First-principles data

Task: estimate the GGA-PBEsol result for CdAl11 (space group Amm2).
Answer: density 3.374 g/cc, average nearest-neighbor distance ⟨dNN⟩ 2.819 Å, a 9.509 Å, b-axis lattice constant 2.859 Å, c lattice constant 14.81 Å and average distance from the Cd site to its 12 nearest neighbors 2.921 Å

Task: estimate the rev-vdW-DF2 result for SbMnO3 (space group I4mm).
Answer: highest spin moment of any atom 3.273 μ_B

Task: estimate the RPBE result for CdMgSSe (space group P3m1).
Answer: heat of formation -1.0 eV per atom

Task: estimate the PET-OMat-S+D3(BJ) (machine-learned potential) result for Al4P2AsSb (space group Pm).
Answer: Debye temperature ΘD from the average sound velocity 382.5 K

Task: estimate the r²SCAN result for ZrTiSi4 (space group Amm2) (-1.2% biaxial strain in the (001) plane).
Answer: N(E) within ~0.2 eV of EF 0.199 states/eV per atom

Task: estimate the GGA-PBE result for Pb2LaNbO6 (space group Pmm2).
Answer: conduction-band effective mass 0.40 m₀

Task: estimate the GGA-PBE result for Fe2Pt2Cu3 (space group I4/mmm) (on the lattice of Fe2Pt2Ni3).
Answer: average nearest-neighbor distance ⟨dNN⟩ 2.564 Å and average distance from the Cu site to its 12 nearest neighbors 2.599 Å

Experimentally, In0.5Ga0.5N (alloy, wurtzite, P63mc) has a band gap of 1.75 eV (film, 295 K, optical absorption).
Q: What does GGA-PBE give for InGaN2 (space group P3m1) (under uniaxial strain of +1% in the [11-20] direction) (remark: doubtful: the gap is so narrow that the bands may be crossed or inverted)?
A: The calculated bandgap energy is 0.1 eV.

Q: What does GGA-PBE give for In3Al2N5 (space group R3m)?
A: The density is 5.634 g/cc, the average nearest-neighbor distance ⟨dNN⟩ is 2.006 Å, the a is 3.378 Å, the c lattice constant is 41.91 Å and the average distance from the Al site to its 4 nearest neighbors is 1.987 Å.

Q: What does vdW-DF-C09 give for ZrTiSi2 (space group Pmn2_1)?
A: The N(E) within ~0.2 eV of EF is 0.293 states/eV per atom.

Q: What does GGA-PBE give for CdZnSSe (space group Pmm2)?
A: The conduction-band effective mass is 0.10 m₀.

Q: What does HSE06@PBE give for a sheet of Sb2SeTe2 (-0.8% biaxial strain in its plane)?
A: The calculated bandgap energy is 1.2 eV.

Task: estimate the LDA result for InAlS3 (space group Cm) (under uniaxial strain of -2% in the [010] direction).
Answer: conduction-band effective mass 0.39 m₀

Q: What does PET-OMat-S (machine-learned potential) give for Al4AsPSb2 (space group Fmm2)?
A: The K0 is 60 GPa.

Q: What does GGA-PBE give for CoFeNi2 (space group P4mm)?
A: The N(E) within ~0.2 eV of EF is 0.998 states/eV per atom, the mean carrier speed at the Fermi energy is 2.866 10⁵ m/s, the spin polarization ratio near the Fermi energy is -66.00 % and the highest spin moment of any atom is 2.611 μ_B.

Q: What does PBE+D3(BJ) give for CaCdI4 (space group C2/m)?
A: The calculated direct gap Eg,dir is 2.434 eV.

Q: What does PET-OMat-S (machine-learned potential) give for PtPd2NiGe4 (space group Pm)?
A: The K0 is 125 GPa.

Task: estimate the PBE+U result for ZnV2P4O14 (space group P-1).
Answer: highest spin moment of any atom 1.518 μ_B

Task: estimate the GFN1-xTB (tight binding) result for hexagonal diamond Sn (space group P6_3/mmc).
Answer: C44 17.69 GPa

Task: estimate the GGA-PBE result for Rh3Cu3Al2 (space group R-3m) (at 8 GPa).
Answer: a 4.203 Å, c lattice constant 20.39 Å, density 8.834 g/cc, average nearest-neighbor distance ⟨dNN⟩ 2.516 Å, smallest first-neighbour distance of rhodium 2.458 Å and d_max from Rh to its first coordination shell 3.071 Å

In experiments on In (I4/mmm) at ambient pressure, the volume is 26.02 Å³/atom (diffraction).
Task: estimate the WC result for In (space group I4/mmm) (at 1 GPa).
Answer: atomic volume 25 Å3/atom

Measurements on GeS (Pnma) at ambient pressure find a volume of 20.48 Å³/atom (diffraction).
Task: estimate the SCAN result for rock salt GeS (space group Fm-3m) (at 15 GPa).
Answer: atomic volume 17 Å3/atom

Task: estimate the GGA-PBE result for NbWCN (space group P3m1).
Answer: a 2.937 Å, c lattice constant 5.754 Å, density 11.70 g/cc and average nearest-neighbor distance ⟨dNN⟩ 2.200 Å

In experiments on Ti (hcp, P63/mmc), the Debye temperature is 426 K (0 K, calorimetric).
Task: estimate the GGA-PBE result for omega-phase Ti.
Answer: Debye temperature ΘD from the average sound velocity 477.9 K